Simulation summary

formula, space group, system, expt., theory, result
zircon VGdO₄, -, -, -, HSE06+D3, theoretical band gap 4.65 eV
pyrochlore Zr₂Nd₂O₇, -, -, "a = 10.66 Å (pyrochlore, single crystal, 6 K, neutron diffraction)", r²SCAN+rVV10, lattice parameter a 10.681 Å
KAl₃S₂O₁₄H₆, "R3̄m, #166", -, -, rVV10, polycrystalline shear modulus G 53.2 GPa; isotropic Young's modulus 127 GPa; isotropic transverse contraction ratio 0.192; elastic constant C11 185 GPa; elastic constant C12 49.7 GPa; elastic constant C13 31.0 GPa
hexagonal La₂O₃, -, -, bulk modulus 113 GPa (A-type hexagonal), PBEsol, incompressibility 124 GPa
tetragonal Pb₂CsBr₅, -, -, "bulk modulus 11.5 GPa (tetragonal layered, high-pressure diffraction)", SCAN, incompressibility 16 GPa
szomolnokite (FeSO₄·H₂O), "C2/c, #15", -, bulk modulus 45 GPa (high-pressure diffraction), revTPSS, incompressibility 45 GPa
CuCs₂Cl₄, "Pnma, #62", -, -, revPBE, spin moment per Cu atom 0.52 μ_B
PtCu3, Pm-3m, -, a = 3.682 Å (ordered Cu3Au type), r²SCAN, lattice parameter a 3.684 Å
hexagonal MnLuO₃, "P6₃cm, #185", -, -, revPBE+D3, elastic constant C33 334 GPa; elastic constant C44 93.5 GPa; elastic constant C66 51.7 GPa
CsCl-type AuCs, "Pm3̄m, #221", -, a = 4.262 Å (CsCl type), PBEsol, lattice parameter a 4.161 Å
α-GeSe, Pnma, on the r2SCAN+rVV10 structure, "smallest direct gap 1.15 eV (single crystal, room-temperature absorption)", G0W0@PBE, theoretical minimum direct band gap 1.41 eV
euclase (BeAlSiO₅H), -, -, "formation enthalpy -2533 kJ/mol (euclase, 298 K)", optB88-vdW, heat of formation -2.79 eV per atom